DFT results

Q: What does PBE give for CaGa2 (#194) (at 1 GPa)?
A: The change in volume is -2.023 %.

Q: What does HSE06@PBE give for CdInAlO4 (#74) (+4.5% biaxial strain in the (001) plane, other dimensions held)?
A: The theoretical smallest direct gap is 2.383 eV.

Task: estimate the LDA result for CoNiGe2 (Pmc21).
Answer: density of states within about 0.2 eV of the Fermi level 0.352 states/eV per atom

Task: estimate the PBE result for Co2RhAl3 (P4/mmm).
Answer: density 6.804 g/cm³, mean distance to the nearest neighbour 2.500 Å, lattice constant a 2.914 Å, lattice constant c 8.669 Å and mean distance from the Co site to its 8 nearest neighbours 2.487 Å

Q: What does PBE+D3(BJ) give for AlAsS2Se2 (P-4) (+1% uniaxial strain along [110])?
A: The energy relative to the unstrained cell is 0.052 meV/atom and the uniaxial stress, positive in tension is 0.082 GPa.

Q: What does PET-OMAD-S (machine-learned potential) give for InGaAsSb (#46)?
A: The volume is 28.4 Å³ per atom.

Task: estimate the PBEsol result for Ni2InBi (#99) (at 8 GPa).
Answer: change in volume -6.346 %

Q: What does GLLB-SC give for paraelectric LiNbO3 (#167) (at 6 GPa)?
A: The theoretical band gap is 5.10 eV.
Experiment gives LiNbO3 (trigonal, R3c) at ambient pressure a band gap of 4.0 eV.

Task: estimate the PBEsol result for TiO2 (P3121).
Answer: lowest optical phonon at the zone centre (negative if imaginary) 14.13 cm⁻¹, mean electronic relative permittivity 3.664, long-wavelength refractive index (mean over directions) 1.914 and birefringence (extraordinary less ordinary index) 0.036
In experiments on TiO2 (phase not stated), the refractive index is 2.7 (in the visible). In experiments on TiO2 (rutile, P42/mnm), the electronic permittivity is 7.3 (square of refractive index) and the size of the birefringence is 0.275 (at 589 nm).

Q: What does WC give for Sr2HfPbO6 (#225)?
A: The hole mass (harmonic mean over directions) is 1.240 m_e.

Task: estimate the PBE0@PBE result for Ba2SrSeO6 (#148).
Answer: theoretical smallest direct gap 5.321 eV

Q: What does LDA give for W3MoS8 (P-6m2) (remark: doubtful: it includes the strain energy of another functional's geometry)?
A: The formation energy is -1.03 eV per atom.

Q: What does r2SCAN give for ZnMg3 (#194) (on the lattice of ZnPb3)?
A: The density of states within about 0.2 eV of the Fermi level is 0.465 states/eV per atom.

Task: estimate the PBE result for Ti2WRu3 (Cmmm) (-0.5% uniaxial strain along [100]).
Answer: longest distance from Ti to its first shell of neighbours 2.671 Å and mean transverse strain 0.177 %

Task: estimate the rev-vdW-DF2 result for HfMoSe3Te (P3m1) (+3% biaxial strain in the (0001) plane).
Answer: volume 24.5 Å³ per atom

Q: What does r2SCAN0 give for Y2HfTiO7 (Cm) (at 10 GPa)?
A: The theoretical smallest direct gap is 5.718 eV.

Task: estimate the LDA result for InAl3P4 (#160).
Answer: theoretical band gap 1.11 eV

Task: estimate the GFN1-xTB (tight binding) result for Sn3Ge5 (#215).
Answer: Vickers hardness (empirical estimate) 3.641 GPa, longitudinal speed of sound in a polycrystal 4.245 km/s, transverse speed of sound in a polycrystal 2.092 km/s and elastic Debye temperature 232.8 K

Task: estimate the AM05 result for cubic ScN.
Answer: volume 11.2 Å³ per atom
When it is measured, the volume is 11.46 Å³/atom (diffraction).

Task: estimate the PET-OMat-S (machine-learned potential) result for CdZn5S3Se3 (Cm).
Answer: bulk modulus 58 GPa

Q: What does PBE give for CoPtNi2Si4 (Pm) (+1.6% uniaxial strain along [100])?
A: The density of states within about 0.2 eV of the Fermi level is 0.283 states/eV per atom, the energy relative to the unstrained cell is 1.379 meV/atom and the uniaxial stress, positive in tension is 2.114 GPa.

Q: What does r2SCAN give for BaSrNiWO6 (#216) (+0.8% uniaxial strain along [001])?
A: The magnetic moment is 0.20 μB per atom.

Q: What does PBEsol give for Al6P2AsSb3 (#25)?
A: The lowest optical phonon at the zone centre (negative if imaginary) is 49.05 cm⁻¹.

Task: estimate the MACE-MPA-0 (machine-learned potential) result for SnGeSe2 (R-3m).
Answer: volume 25.0 Å³ per atom